Computed values

Task: estimate the the RPA on formation and cohesion (on r2SCAN's orbitals) result for TiNi6Si [Fm-3m] (remark: from hcp Ti).
Answer: ACFDT-RPA formation energy -0.34 eV atom⁻¹

Q: What does the RPA on formation and cohesion (on r2SCAN's orbitals) give for monoclinic Sc4CS3 [C2/m, monoclinic]?
A: The ACFDT-RPA formation energy is -1.83 eV atom⁻¹ and the E_coh (RPA) is 5.72 eV atom⁻¹.

Q: What does the RPA on formation and cohesion (on r2SCAN's orbitals) give for hexagonal Zr3N [P6322, hexagonal] (remark: from hcp Zr)?
A: The ACFDT-RPA formation energy is -0.97 eV atom⁻¹.

Q: What does the RPA on formation and cohesion (on r2SCAN's orbitals) give for rhombohedral Sr2SeI2 [R-3m, rhombohedral]?
A: The ACFDT-RPA formation energy is -2.11 eV atom⁻¹ and the E_coh (RPA) is 3.67 eV atom⁻¹.

Task: estimate the the RPA on formation and cohesion (on r2SCAN's orbitals) result for orthorhombic BOF [Pnma, orthorhombic].
Answer: ACFDT-RPA formation energy -2.73 eV atom⁻¹ and E_coh (RPA) 5.66 eV atom⁻¹
Measurements on B3O3F3 (phase not stated) find a formation enthalpy of -2454 kJ/mol (298.15 K, solution calorimetry).

Task: estimate the the RPA on formation and cohesion (on r2SCAN's orbitals) result for LiZn2ScS4 [R-3m].
Answer: ACFDT-RPA formation energy -1.47 eV atom⁻¹ and E_coh (RPA) 3.79 eV atom⁻¹

Q: What does the RPA on formation and cohesion (on r2SCAN's orbitals) give for rhombohedral Be9Mo2Ti [R-3m, rhombohedral] (remark: from hcp Ti)?
A: The ACFDT-RPA formation energy is -0.27 eV atom⁻¹.

Q: What does the RPA on formation and cohesion (on r2SCAN's orbitals) give for antiperovskite AlLa3N?
A: The ACFDT-RPA formation energy is -0.77 eV atom⁻¹.

Q: What does the RPA on formation and cohesion (on r2SCAN's orbitals) give for cubic Cu5Zr [F-43m, cubic] (remark: from hcp Zr)?
A: The ACFDT-RPA formation energy is -0.13 eV atom⁻¹.

Task: estimate the the RPA on formation and cohesion (on r2SCAN's orbitals) result for hexagonal AlPtSr [P-6m2, hexagonal].
Answer: ACFDT-RPA formation energy -0.81 eV atom⁻¹ and E_coh (RPA) 4.25 eV atom⁻¹

Q: What does the RPA on formation and cohesion (on r2SCAN's orbitals) give for NiHf2Te2 [P-3m1]?
A: The ACFDT-RPA formation energy is -0.44 eV atom⁻¹ and the E_coh (RPA) is 4.71 eV atom⁻¹.

Task: estimate the the RPA on formation and cohesion (on r2SCAN's orbitals) result for tetragonal Cu4I3Br [I-42m, tetragonal].
Answer: ACFDT-RPA formation energy -0.34 eV atom⁻¹ and E_coh (RPA) 2.56 eV atom⁻¹

Task: estimate the the RPA on formation and cohesion (on r2SCAN's orbitals) result for orthorhombic TiMg2S4 [Cmmm, orthorhombic] (remark: from hcp Ti).
Answer: ACFDT-RPA formation energy -1.58 eV atom⁻¹

Q: What does the RPA on formation and cohesion (on r2SCAN's orbitals) give for MoBe12 [I4/mmm]?
A: The ACFDT-RPA formation energy is -0.12 eV atom⁻¹ and the E_coh (RPA) is 3.56 eV atom⁻¹.

Q: What does the RPA on formation and cohesion (on r2SCAN's orbitals) give for InAl3S6 [P31] (remark: from fcc In)?
A: The ACFDT-RPA formation energy is -1.18 eV atom⁻¹.

Q: What does the RPA on formation and cohesion (on r2SCAN's orbitals) give for orthorhombic Sn2Nb2Zr3Ge [Ima2, orthorhombic] (remark: from hcp Zr and white Sn)?
A: The ACFDT-RPA formation energy is -0.61 eV atom⁻¹.

Q: What does the RPA on formation and cohesion (on r2SCAN's orbitals) give for orthorhombic Pd3Te2 [Cmcm, orthorhombic]?
A: The ACFDT-RPA formation energy is -0.34 eV atom⁻¹ and the E_coh (RPA) is 3.37 eV atom⁻¹.

Q: What does the RPA on formation and cohesion (on r2SCAN's orbitals) give for hexagonal LiCl [P63/mmc, hexagonal]?
A: The ACFDT-RPA formation energy is -2.08 eV atom⁻¹ and the E_coh (RPA) is 3.38 eV atom⁻¹.
As measured, LiCl (Fm-3m) has a cohesive energy of 165.2 kcal/mol. As measured, LiCl (phase not stated) has a formation enthalpy of -97.6 kcal/mol (from solid metal and gaseous halogen).

Q: What does the RPA on formation and cohesion (on r2SCAN's orbitals) give for SrLa3Y3HfO12 [P1]?
A: The ACFDT-RPA formation energy is -3.72 eV atom⁻¹.

Task: estimate the the RPA on formation and cohesion (on r2SCAN's orbitals) result for cubic Ni2Ce [Fd-3m, cubic].
Answer: ACFDT-RPA formation energy -0.32 eV atom⁻¹

Q: What does the RPA on formation and cohesion (on r2SCAN's orbitals) give for orthorhombic Hf2Sc6H15 [Imm2, orthorhombic]?
A: The ACFDT-RPA formation energy is -0.62 eV atom⁻¹ and the E_coh (RPA) is 3.72 eV atom⁻¹.

Task: estimate the the RPA on formation and cohesion (on r2SCAN's orbitals) result for zinc-blende AlP [F-43m].
Answer: ACFDT-RPA formation energy -0.82 eV atom⁻¹ and E_coh (RPA) 4.10 eV atom⁻¹
Experimentally, it has a formation enthalpy of -160 kJ/mol (298 K, thermochemical tables) and a cohesive energy of 4.31 eV per atom (with the zero-point energy taken out).

Q: What does the RPA on formation and cohesion (on r2SCAN's orbitals) give for SrMn2P2 [P-3m1] (remark: from α-Mn)?
A: The ACFDT-RPA formation energy is -0.93 eV atom⁻¹.